compound & symmetry & system & theory & result & measured \\
\hline
Ga$_6$InAlSb$_6$As$_2$ & Imm2, orthorhombic & -1.6% uniaxial strain along [010] & DFT (r2SCAN) & lattice parameter a 8.616 Å; lattice parameter b 8.471 Å; c lattice constant 12.27 Å; density 5.343 g/cm^3; mean nearest-neighbor separation 2.586 Å; shortest Sb–neighbor distance in the first coordination shell 2.618 Å & - \\
β-Fe$_2$PO$_5$ & - & - & DFT-PBEsol & lattice parameter a 5.335 Å; c lattice constant 12.44 Å; density 4.177 g/cm^3; mean nearest-neighbor separation 1.730 Å & a = 5.336, c = 12.457 Å (293 K, diffraction); Fe2PO5 (Pnma): density 4.18 g/cm³ (single crystal, direct density measurement) \\
CrTiCN & Cm & (001) in-plane biaxial strain of +1.2% & DFT-PBEsol & lattice parameter a 5.122 Å; lattice parameter b 3.027 Å; c lattice constant 5.022 Å; density 5.729 g/cm^3; mean nearest-neighbor separation 2.066 Å; shortest Cr–neighbor distance in the first coordination shell 2.035 Å & - \\
TaMoN$_2$ & P$\bar{3}$m1 & - & DFT-PBE & lattice parameter a 2.894 Å; c lattice constant 5.786 Å; density 12.07 g/cm^3; mean nearest-neighbor separation 2.208 Å & - \\
CaSrHf$_2$O$_6$ & P4/mmm & under 12 GPa & DFT (LDA) & lattice parameter a 3.978 Å; c lattice constant 7.955 Å; density 7.659 g/cm^3; mean nearest-neighbor separation 2.149 Å & - \\
CoNi$_2$TeO$_6$ & R3 & - & DFT-PBE & lattice parameter a 5.160 Å; c lattice constant 13.99 Å; density 6.177 g/cm^3; mean nearest-neighbor separation 2.010 Å; shortest Ni–neighbor distance in the first coordination shell 2.034 Å; longest Ni bond length in the first coordination shell 2.132 Å & - \\
PdAuAg$_6$ & P4/mmm & (001) in-plane biaxial strain of -1.6% & DFT (r2SCAN) & lattice parameter a 4.016 Å; c lattice constant 8.341 Å; density 11.73 g/cm^3; mean nearest-neighbor separation 2.840 Å; shortest Pd–neighbor distance in the first coordination shell 2.840 Å; longest Pd bond length in the first coordination shell 2.871 Å & - \\
RuNbO$_4$ & Cmmm & (100) in-plane biaxial strain of +0.8% & DFT-PBE & lattice parameter a 6.666 Å; lattice parameter b 6.785 Å; c lattice constant 3.071 Å; density 6.169 g/cm^3; mean nearest-neighbor separation 2.016 Å; shortest O–neighbor distance in the first coordination shell 2.004 Å & - \\
TiAgTeSe & R3m & under 8 GPa & DFT-PBEsol & lattice parameter a 3.482 Å; c lattice constant 21.90 Å; density 7.851 g/cm^3; mean nearest-neighbor separation 2.628 Å; average nearest-neighbor distance at the 6-coordinate Ti site 2.619 Å & - \\
Li2Ni3NbO8 & P63mc & - & PBE+U & lattice parameter a 5.870 Å; c lattice constant 9.632 Å & - \\
Sn$_5$SeTe$_4$ & R$\bar{3}$m & (0001) in-plane biaxial strain of +0.5% & DFT-PBEsol & lattice parameter a 4.423 Å; c lattice constant 53.49 Å; density 6.502 g/cm^3; mean nearest-neighbor separation 3.101 Å; shortest Sn–neighbor distance in the first coordination shell 3.006 Å; longest Sn bond length in the first coordination shell 3.147 Å & - \\
NbReS$_2$Se$_2$ & R3m & - & PBE+D3(BJ) & lattice parameter a 3.318 Å; c lattice constant 35.01 Å; density 7.478 g/cm^3; mean nearest-neighbor separation 2.468 Å; shortest S–neighbor distance in the first coordination shell 2.394 Å; longest S bond length in the first coordination shell 2.457 Å & - \\
Pt$_3$NiCu$_8$ & Pmmm & ε_[100] = +1.5%, uniaxial & DFT-PBEsol & lattice parameter a 3.720 Å; lattice parameter b 3.657 Å; c lattice constant 10.92 Å; density 12.89 g/cm^3; mean nearest-neighbor separation 2.574 Å; shortest Cu–neighbor distance in the first coordination shell 2.560 Å & - \\
Y$_2$GaSn$_2$As & Amm2 & - & DFT-PBE & lattice parameter a 6.168 Å; lattice parameter b 4.415 Å; c lattice constant 10.67 Å; density 6.402 g/cm^3; mean nearest-neighbor separation 2.978 Å & - \\
GeSSe & I2$_1$2$_1$2$_1$ & - & DFT-PBE & lattice parameter a 5.804 Å; lattice parameter b 6.063 Å; c lattice constant 9.385 Å; density 3.694 g/cm^3; mean nearest-neighbor separation 2.305 Å & GeSSe (α): density 4 g/cm³ \\
magnesium metasilicate & Pbcn & (010) in-plane biaxial strain of -4.5% & DFT (LDA) & lattice parameter a 8.794 Å; lattice parameter b 9.032 Å; c lattice constant 5.043 Å; density 3.329 g/cm^3; mean nearest-neighbor separation 1.682 Å; shortest Mg–neighbor distance in the first coordination shell 1.985 Å & MgSiO3 (Pbcn): a = 9.25, b = 8.74, c = 5.32 Å (diffraction, on the paper's own axes); unstrained MgSiO3 (protoenstatite, Pbcn): density 3.101 g/cm³ (298 K, X-ray diffraction) \\